First-principles data

SnSi2C3 (P3m1) by PBE -> density of electronic states g(E) within roughly 0.2 eV on either side of the Fermi level 0.294 states/eV per atom
NiLa2O4 (Fmmm), +1.2% biaxial strain in the (110) plane by PBEsol -> highest spin moment of any atom 1.148 μ_B, E(ε) − E(0) 2.489 meV per atom, mean in-plane stress (negative in compression) 2.700 GPa [expt.: unstrained NiLa2O4 (phase not stated): ordered moment 1.68 μB (for Ni, neutron diffraction)]
beta-Ge3N4 by PBE -> Debye temperature derived from elastic moduli 560.0 K
WGeSi (Cm) by LDA -> volume per atom 14 Å^3/atom
HfSSe (P2/m), -1.5% biaxial strain in the (100) plane by rev-vdW-DF2 -> E(ε) − E(0) 5.377 meV per atom, mean in-plane stress (negative in compression) -2.486 GPa
ordered GaP0.25As0.75 (Pc), +3% biaxial strain in the (010) plane, other dimensions held by PBEsol -> calculated band-gap energy 0.2 eV [expt.: GaP0.25As0.75 (alloy, F-43m): band gap 1.72 eV (film, photoluminescence)]
ordered Sn0.25Si0.75 (Pmn21) by SevenNet-0 (machine-learned potential) (remark: without LO-TO splitting) -> top zone-centre optical mode 423 1/cm
trigonal Te (P3221) by revPBE+D3(BJ) -> volume per atom 31 Å^3/atom [expt.: volume 34.00 Å³/atom (diffraction)]